Formula	Symmetry	System	Method	Remark	Result	observed
Zr2Ir	I4/mcm	-0.5% biaxial strain in the (001) plane	LDA	-	cell volume per atom 19 Å^3/atom	-
HfZrN$_{2}$	No. 123	-	SCAN	-	formation enthalpy -2.0 eV per atom	-
MoNbN$_{2}$	No. 123	at the lattice parameters of ZrNbN$_{2}$	rev-vdW-DF2	-	mean density of states in a window of roughly ±0.2 eV centred on E$_{F}$ 0.749 states/eV per atom; average v$_{F}$ 4.735 10⁵ m/s; maximum local spin moment 0.000 Bohr magnetons	-
Ta3Cr3N4	P4mm	on the lattice of Ta3W3N4	LAK	-	calculated band-gap energy 0.0 eV	-
CdZn$_{3}$S$_{3}$Se	No. 156	-	vdW-DF	-	θ$_{D}$ from the mean sound velocity 269.0 K	-
rhombohedral vanadium trioxide	-	-	LDA	-	mean density of states in a window of roughly ±0.2 eV centred on E$_{F}$ 0.970 states/eV per atom; maximum local spin moment 0.426 Bohr magnetons	ordered moment = 1.2 μB (for V)
Ni4B3	C2/c	-	PBE+rVV10L	doubtful: it includes the strain energy of another functional's geometry	formation enthalpy -0.3 eV per atom	Ni4B3 (orthorhombic, Pnma): formation enthalpy = -179.1 kJ/mol (298 K)
HfZr$_{2}$TiSi$_{4}$	No. 6	-	rVV10	doubtful: it includes the strain energy of another functional's geometry	formation enthalpy -0.7 eV per atom	-
HfTa$_{2}$C$_{3}$	No. 71	-	LDA	without LO-TO splitting	highest optical phonon frequency at Γ 663 cm⁻¹	-
BaAlSiH	P3m1	+1% biaxial strain in the (10-10) plane	PBEsol	-	calculated band-gap energy 0.5 eV	-
In2PAs	P3m1	-	LDA	-	length of lattice vector a 4.185 Å; unit cell dimension c 6.883 Å; D$_{calc}$ 5.337 g cm⁻³; avg. NN distance r$_{NN}$ 2.551 Å	-
CdAl$_{2}$Te$_{4}$	No. 227	-	PBE	without LO-TO splitting	highest optical phonon frequency at Γ 307 cm⁻¹	-
HfZrTiO6	P3m1	-	PBEsol+U	-	electron effective mass m* 1.78 m_0	-
MnZrO$_{3}$	No. 161	(0001)-plane biaxial strain: -3%, cell clamped out of plane	r²SCAN	-	magnetic moment 0.0 Bohr magnetons per atom	-
CaCu5-type YCu$_{5}$	No. 191	-	PW91	-	cell volume per atom 15 Å^3/atom	volume = 14.81 Å³/atom (diffraction)
WMoS2Te2	Cm	-0.75% biaxial strain in the (100) plane	rev-vdW-DF2	-	cell volume per atom 22 Å^3/atom	-